Computed values

Crystal; Space group; System; Functional; Remark; Result; expt.
Mg4SO3; Pm-3m, #221; -; PBEsol; doubtful: it includes the strain energy of another functional's geometry; formation energy -2.12 eV per atom; -
HfSnS4; Imma, #74; (1 1 0) surface plane, thickness t = 7.8 Å; PBE; -; electron affinity 5.36 eV; -
ordered Ga0.5Al0.5Bi; P3m1, #156; -; optB88-vdW; -; elastic constant C44 16.69 GPa; -
Pt2CuAl6; P-3m1, #164; -; PET-MAD-S 1.6 (machine-learned potential); -; bulk modulus 114 GPa; -
Hf3ZrN4Cl4; Cm; sheet, 1 layer; PBE+D3(BJ); -; electron affinity 4.42 eV; -
ordered FeSe0.5Te0.5; P-6m2, #187; -; PBEsol; -; bulk modulus 88 GPa; -
Zr2Rh; I4/mcm, #140; -; r2SCAN; -; volume 19.9 Å³ per atom; -
lanthanum hexaboride; Pm-3m, #221; (1 1 1) surface plane, thickness t = 4.8 Å; r2SCAN+rVV10; -; electron affinity 3.83 eV; -
Ni3Sn4; C2/m, #12; -; MACE-MPA-0 (machine-learned potential); -; volume 18.3 Å³ per atom; volume 17.86 Å³/atom (diffraction)
Nb3SnS8; -; 2D slab; PBE; doubtful: it includes the strain energy of another functional's geometry; formation energy -0.80 eV per atom; -
FeRu3Zn2Ge2; I4mm; -; PET-OMat-S (machine-learned potential); -; formation energy -0.05 eV per atom; -
FeCoB; Fmmm, #69; (1 1 0) surface plane, thickness t = 3.5 Å; PBEsol; -; magnetic moment 1.14 μB per atom; -
D023-ZrGa3; I4/mmm, #139; (1 0 0) surface plane, thickness t = 4.0 Å; PET-MAD-S 1.6 (machine-learned potential); -; surface energy 1.36 J/m²; -
ordered GaTe0.5Se0.5; P63mc, #186; neutral Cu interstitial, 72-atom host supercell; r2SCAN+D3(BJ); -; largest shift of a host atom 0.128 Å; -
RuFe; Pm-3m, #221; (1 1 0) surface plane, thickness t = 10.5 Å; LDA (VWN); doubtful: it includes the strain energy of another functional's geometry; surface energy 2.96 J/m²; -
lead sulphide; P63mc, #186; (10-10) surface plane, thickness t = 14.2 Å; LDA; -; calculated smallest direct gap 0.459 eV; bulk PbS (rocksalt, Fm-3m): smallest direct gap 0.41 eV (300 K, direct)
VNbC2; P-6m2, #187; S at the C position, on 1 of 18 sublattice sites; r2SCAN; -; density of states within about 0.4 eV of the Fermi level 0.688 states/eV per atom; -
1T-hafnium diselenide; -; 2D slab, number of layers: 4; LDA; -; electron affinity 5.31 eV; -
MgP2SnS6; C2, #5; -; rev-vdW-DF2; -; formation energy -0.64 eV per atom; -
Al5GaSb6; Cm, #8; (0 1 0) surface plane, thickness t = 6.6 Å; PBE+D3(BJ); doubtful: it includes the strain energy of another functional's geometry; surface energy 0.82 J/m²; -
hexagonal La2O3; P-3m1; (0001) surface, 18.6 Å film; RPBE+D3; -; calculated band gap 4.02 eV; bulk La2O3 (P-3m1): band gap 5.4 eV (single crystal, optical absorption edge)
PdPb2; I4/mcm; (101) surface, 4.5 Å film; PBEsol; doubtful: it includes the strain energy of another functional's geometry; surface energy 0.66 J/m²; -
Ti2GeSi3; P2; -; PBEsol; -; density of states within about 0.4 eV of the Fermi level 0.352 states/eV per atom; -
ordered Zr0.5Ti0.5O2; P21, #4; -; vdW-DF-cx; doubtful: it includes the strain energy of another functional's geometry; formation energy -3.46 eV per atom; ZrTiO4 (Pbcn): formation enthalpy -2024.1 kJ/mol (298 K)
Cs3RbIrCuC4; P3m1, #156; -; PBEsol; -; volume 27.3 Å³ per atom; -
beta-MgCl2; P-3m1; neutral Mg vacancy, under +1% of biaxial strain in the (0001) plane, 27-atom cell, Mg-rich; PBEsol+D3(BJ); doubtful: it includes the strain energy of another functional's geometry; formation energy 8.12 eV; -
TiVGeSi3; C2, #5; (1 0 0) surface plane, thickness t = 4.2 Å; PBE; -; work function 4.48 eV; -
rhombohedral germanium monotelluride; -; (11-20) surface plane, thickness t = 4.2 Å; PBE; -; ionization energy 4.31 eV; -
CsCl-type LiAg; Pm-3m; -; r2SCAN; -; volume 15.5 Å³ per atom; volume 15.90 Å³/atom (diffraction)
antifluorite disodium sulfide; Fm-3m, #225; (1 1 1) surface plane, thickness t = 15.1 Å; PBE+D3; -; ionization energy 3.74 eV; -
ordered Mg0.5Zn0.5O; P3m1, #156; Cu at the Zn position (site 1 of 2), on 1 of 8 sublattice sites; PBEsol; -; "net spin moment of the cell 0.999 μB; largest spin moment on one atom 0.567 μB"; -
MoPt2Si3; Pmc21; neutral Mo vacancy, 24-atom cell, from the pure elements; SevenNet-l3i5 (machine-learned potential); -; formation energy 1.58 eV; -